Simulation summary

[rVV10] L12 FeNi3 (Pm-3m, cubic): atomic volume = 11.3 Å³/atom; vs observed: volume 11.14 Å³/atom (diffraction)
[r2SCAN] Re4Si7 (Cm): atomic volume = 13.7 Å³/atom
[PBE+D3] AlB2-type CrB2 (P6/mmm, hexagonal): atomic volume = 7.5 Å³/atom; vs observed: volume 7.82 Å³/atom (diffraction)
[PBEsol] ZnSO4·7H2O (P212121): atomic volume = 8.7 Å³/atom
[SCAN] B2 ScPt (Pm-3m): atomic volume = 17.4 Å³/atom; vs observed: volume 17.48 Å³/atom (diffraction)
[BLYP] CsHoZnTe3 (Cmcm, orthorhombic): atomic volume = 40.6 Å³/atom; vs observed: volume 35.31 Å³/atom (153 K, diffraction)
[PBE] α-MnMoO4 (C2/m): atomic volume = 14.5 Å³/atom; vs observed: volume 14.23 Å³/atom (diffraction)
[HSEsol] phenacite-type Zn2GeO4: atomic volume = 13.0 Å³/atom; vs observed: volume 13.41 Å³/atom (diffraction)
[PBEsol] TlTaS3 (Pnma, orthorhombic): atomic volume = 22.4 Å³/atom; vs observed: volume 22.97 Å³/atom (diffraction)
[PBE+D3] Th3P4-type La3S4: atomic volume = 23.0 Å³/atom; vs observed: volume 23.52 Å³/atom (diffraction)
[r2SCAN] CaZn2P2 (P-3m1): atomic volume = 19.0 Å³/atom; vs observed: volume 19.31 Å³/atom (diffraction)
[BLYP] monoclinic double perovskite Sr2YbNbO6: atomic volume = 14.6 Å³/atom; vs observed: volume 13.83 Å³/atom (295 K, diffraction)
[optB88-vdW] LaPd2As2 (I4/mmm, tetragonal): atomic volume = 19.9 Å³/atom
[PBE] delta-Er2S3 (P2_1/m, monoclinic): atomic volume = 23.4 Å³/atom; vs observed: volume 22.95 Å³/atom (diffraction)
[r2SCAN+rVV10, at 300 K with vibrations] AgAuTe4 (P2/c): atomic volume = 28.7 Å³/atom; vs observed: volume 27.81 Å³/atom (diffraction)
[PBEsol] BaLa2In2S7 (Pbam, orthorhombic): atomic volume = 23.7 Å³/atom